Formula & Space group & Case & measured & Functional & Result \\
\hline
wurtzite-stannite Cu2CdGeS4 & Pmn21 & - & band gap = 2.05 eV (orthorhombic) & hybrid DFT (HSE06) & calculated bandgap 1.79 eV \\
BaPtSi & P2$_1$3 & - & - & DFT (r2SCAN) & volume per atom 24.8 Å³ per atom \\
rock-salt YS & Fm-3m & - & volume = 20.65 Å³/atom (diffraction) & DFT (r2SCAN) & volume per atom 21.1 Å³ per atom \\
Si$_3$Sr$_2$ & Cmcm & - & - & DFT (PBEsol) & formation energy per atom -0.45 eV/atom \\
CaPdO3 & P63/mmc & at 8 GPa & - & PBEsol+DMFT & largest paramagnetic-state d-shell local moment at long times 0.000 μ_B; largest instantaneous d-shell magnetic moment 1.102 μ_B \\
InFeIr2 & Fm-3m & on the lattice of MgFeIr2 & - & PET-OMat-S (machine-learned potential) & bulk modulus B$_0$ 241 GPa \\
Bi$_2$SbScTe$_6$ & Pm & - & - & DFT (LDA) & formation energy per atom -0.44 eV/atom \\
C$_8$CoFeLa$_6$ & P$\bar{1}$ & - & - & DFT (r2SCAN) & formation energy per atom -0.33 eV/atom \\